{"compound": "trigonal selenium", "space_group": "P3221", "system": "at p = 1 GPa", "method": "r2SCAN", "calculated smallest direct gap [eV]": 0.565, "observed": "Se (P3221) at ambient pressure: smallest direct gap = 1.95 eV (at an unstated temperature)"}
{"compound": "Nb3MoO8", "space_group": "C222", "method": "PBE", "density of states within about 0.4 eV of the Fermi energy [states/eV per atom]": 0.171}
{"compound": "V2WMoS8 (vanadium tungsten molybdenum sulfide)", "space_group": "Pmm2", "method": "PBE+D3(BJ)", "volume [A^3/atom]": 16.8}
{"compound": "Nb2VN3 (niobium vanadium nitride)", "space_group": "P-3m1", "system": "at p = 3 GPa", "method": "PET-MAD-S 1.6 (machine-learned potential)", "volume [A^3/atom]": 10.0}
{"compound": "Ca2TiSnO6 (calcium titanium tin oxide)", "space_group": "P4/mmm", "method": "PBEsol", "me* [m_e]": 0.63}
{"compound": "BaCaYAsO6", "space_group": "F-43m", "method": "MACE-MPA-0 (machine-learned potential)", "volume [A^3/atom]": 13.6}
{"compound": "SnC9Si6", "space_group": "P3m1", "method": "PET-MAD-S 1.6 (machine-learned potential)", "volume [A^3/atom]": 10.6}
{"compound": "zinc metastannate", "space_group": "R3m", "system": "under biaxial strain of +1.2% in the (0001) plane", "method": "rev-vdW-DF2", "lattice constant a [Å]": 3.456, "lattice parameter c [Å]": 17.67, "calculated density [g cm⁻³]": 6.324, "nearest-neighbor distance averaged over all atoms [Å]": 2.058, "d_min(O–first shell) [Å]": 2.045, "largest O–ligand distance in the first coordination shell [Å]": 2.276}
{"compound": "ordered Zr0.5Ti0.5O2", "space_group": "I-4m2", "system": "-3% strain applied along the [001] axis", "method": "CHGNet 0.3.0 (machine-learned potential)", "volume [A^3/atom]": 13.1}
{"compound": "ordered SnS0.5Se0.5", "space_group": "P4/mmm", "method": "r2SCAN+rVV10", "remark": "doubtful: it includes the strain energy of another functional's geometry", "formation energy from the elements [eV atom⁻¹]": -0.45}
{"compound": "MoW2N3 (molybdenum tungsten nitride)", "space_group": "I4/mmm", "system": "at p = 4 GPa", "method": "LDA", "calculated band gap [eV]": 0.00}
{"compound": "Fe6Cd2CN", "space_group": "P4/mmm", "method": "SevenNet-0 (machine-learned potential)", "bulk modulus [GPa]": 185}